Calculated properties

formula & space group & method & result & experiment \\
\hline
Ca2SbCl & R-3m & r2SCAN+rVV10 & volume per atom 29 Å3/atom & - \\
orthorhombic Mg$_2$VN$_3$ & Cmc2$_1$, No. 36 & DD-r2SCANH & theoretical VBM–CBM gap 3.5 eV & - \\
chalcopyrite copper gallium diselenide & - & DFT-HSE06 & theoretical VBM–CBM gap 1.4 eV & band gap = 1.7 eV (chalcopyrite, 298 K) \\
tetragonal BaAg$_2$Sn$_2$ & I4/mmm, No. 139 & DFT-r2SCAN & B$_0$ 54 GPa & - \\
vacancy-ordered double perovskite K2TiCl6 & Fm-3m & r2SCAN+rVV10 & volume per atom 25 Å3/atom & volume = 26.08 Å³/atom (diffraction) \\
rhombohedral Ba$_2$PI & R$\bar{3}$m, No. 166 & DFT-HSE06 & theoretical minimum direct band gap 1.91 eV & - \\
rhombohedral Sr$_2$SbBr & R$\bar{3}$m, No. 166 & r2SCAN+rVV10 & B$_0$ 26 GPa & - \\
rhombohedral Ba$_2$SbBr & R$\bar{3}$m, No. 166 & r2SCAN+rVV10 & volume per atom 42 Å3/atom & - \\
rhombohedral Sr$_2$PI & R$\bar{3}$m, No. 166 & r2SCAN+rVV10 & formation energy per atom -1.7 eV per atom & - \\
chalcopyrite copper aluminum disulfide & - & DFT-r2SCAN & ion-clamped dielectric constant (r²SCAN) 6.00 & - \\
rhombohedral Ba$_2$PCl & R$\bar{3}$m, No. 166 & r2SCAN+rVV10 & B$_0$ 32 GPa & - \\